hybrid DFT (HSE06) gives LaY3Ni4O10 in Pm a Voigt–Reuss–Hill shear modulus of 64.68 GPa, a VRH-averaged elastic modulus E of 171.2 GPa, a mixing enthalpy with respect to P42/m La2Ni2O5 and P42/m Y2Ni2O5 of 9.849 meV atom⁻¹, a VRH Poisson's ratio of 0.323, a longitudinal sound velocity vl (polycrystalline) of 6.285 km/s and a transverse wave speed cT in a polycrystalline solid of 3.213 km/s.
DFT (PBEsol) predicts that the (010) TaNb2Mo3 surface in No. 38 (8.0 Å slab) has a DOS near EF (about ±0.2 eV) of 1.042 states/eV per atom.
DFT (r2SCAN) gives Al substituting for Ga (site 1 of 3) in Sr2Pt3AuGa4 in C222 (1 in 12) a unit cell dimension a of 6.303 Å, a lattice constant b of 6.431 Å, a unit-cell edge length c of 9.972 Å, an average distance from the dopant site to its 4 nearest neighbors of 2.544 Å and a ΔV_atom/V_atom of -0.049 %.
r²SCAN+D3(BJ) gives a 2D slab of BiIn2Sb3Te9 in No. 8 (1L) an E_form of -0.2 eV/atom.
DFT (PBEsol) gives Cl incorporated on the O sublattice (ClO) in H2Cu3O2F4 in No. 14 (sublattice concentration 1/8) (remark: not the ground state) a computed electronic gap between occupied and empty levels of 0.000 eV.
DFT (PBEsol) gives Y3CuAl3Si2 in No. 189 an E_form of -0.7 eV/atom.
hybrid DFT (HSE06) predicts that a thin (100)-oriented layer of Mn2Ga5 (approx. thickness 9 Å, Al instead of the outermost Ga) has a DOS near EF (about ±0.2 eV) of 0.341 states/eV per atom, a spin polarization ratio near the Fermi energy of -23.22 % and a maximum local spin moment of 3.842 μB.
rev-vdW-DF2 predicts that a neutral In antisite on the Nb site (InNb) in Ti2NbIn in No. 123 (32 atoms per supercell, pure elements as reference) (remark: doubtful: it includes the strain energy of another functional's geometry) has a formation energy of 0.0 eV.
DFT (PBEsol) gives the (100) Hf2NbCN2 surface in No. 107 (9.5 Å slab) a DOS near EF (about ±0.2 eV) of 0.401 states/eV per atom.
LAK predicts that TaW2CN2 in No. 156 has a DOS near EF (about ±0.4 eV) of 0.293 states/eV per atom.
DFT (PBEsol) gives the (110) Mg2Y3Au2AgIn surface in No. 38 (5.8 Å slab) a DOS near EF (about ±0.2 eV) of 0.873 states/eV per atom.
PET-OMat-S (machine-learned potential) predicts that MoCoSi in No. 62 has a bulk modulus K of 232 GPa.
hybrid DFT (HSE06) gives the (11-20) ZnWN2 surface in No. 194 (4.3 Å slab) a CBM depth below vacuum of 3.7 eV.
hybrid DFT (HSE06) predicts that the (001) surface of TiSiO4 in P-421m (5.7 Å film) has a surface formation energy of 0.6 J/m^2.
r²SCAN+rVV10 gives a neutral Nb vacancy (VNb) (site 3 of 5) in Nb14FePt in No. 123 (32 atoms per supercell, pure elements as reference) a formation energy of 1.9 eV.
DFT (PBEsol) gives CsHgBrI2 in No. 11 (remark: doubtful) a hole effective mass mh* harmonically averaged over directions of 1.367 m₀.
WC predicts that Sc4GaN3 in P63/mmc has a DOS near EF (about ±0.4 eV) of 0.246 states/eV per atom.
HSEsol predicts that BaEu3Ti4O10 in No. 139 has a computed electronic band gap of 0.0 eV.
DFT-LDA predicts that the (100) SrSnS2 surface in No. 11 (8.4 Å slab) has a computed min. direct gap of 1.253 eV.
HSE12 gives the (11-20) TaMo6 surface in No. 148 (17.6 Å slab) a computed electronic band gap of 0.0 eV.
r²SCAN+SOC predicts that Sc incorporated on the Ti sublattice (ScTi) in Ti2FePt in No. 123 (sublattice concentration 1/16) has a DOS near EF (about ±0.4 eV) of 0.812 states/eV per atom.
r²SCAN+SOC gives the (11-20) surface of La2AuZnSi2 in P-6m2 (4.3 Å film) a surface formation energy of 1.3 J/m^2.
DFT (r2SCAN) predicts that Pt3Si in No. 62 has an E_form of -0.5 eV/atom. Experiment gives Pt3Si (phase not stated) a formation enthalpy of -211 kJ/mol (298 K).
DFT (r2SCAN) predicts that the (100) BaEr2NiO5 surface in No. 71 (3.7 Å slab) has a net spin moment of 0.9 Bohr magnetons per atom.
r²SCAN+SOC predicts that Ru incorporated on the Ir sublattice (RuIr) in IrGe4 in No. 152 (sublattice concentration 1/6) has a DOS near EF (about ±0.4 eV) of 0.235 states/eV per atom.
DFT (PBEsol) gives the (100) SrAuZnSi2 surface in No. 119 (6.4 Å slab) a DOS near EF (about ±0.2 eV) of 0.408 states/eV per atom.
DFT (PBEsol) predicts that W3TaMo2Al2 in No. 25 has a computed electronic band gap of 0.0 eV.
hybrid DFT (HSE06) predicts that the (010) Tl2Cu2ZrS4 surface in No. 12 (5.6 Å slab) has a surface formation energy of 0.4 J/m^2.
DFT (PBEsol) predicts that rutile WO2 in P42/mnm has an atomic volume of 11 Å^3/atom. As measured, WO2 (P21/c) has a volume of 11.09 Å³/atom (diffraction).
HISS predicts that Mg3Cd3S4Te2 in Pm has a computed max. energy gap near EF of 2.167 eV and a computed electronic gap between occupied and empty levels of 2.167 eV.
rMS-RPBEl predicts that a neutral Pt antisite on the Mg site (PtMg) in Sr2MgPt4Ga3 in No. 115 (40 atoms per supercell, pure elements as reference) (remark: doubtful: it includes the strain energy of another functional's geometry) has a formation energy of 0.7 eV.
hybrid DFT (HSE06) predicts that RhPdGa in No. 107 (remark: doubtful: it includes the strain energy of another functional's geometry) has an E_form of -0.6 eV/atom.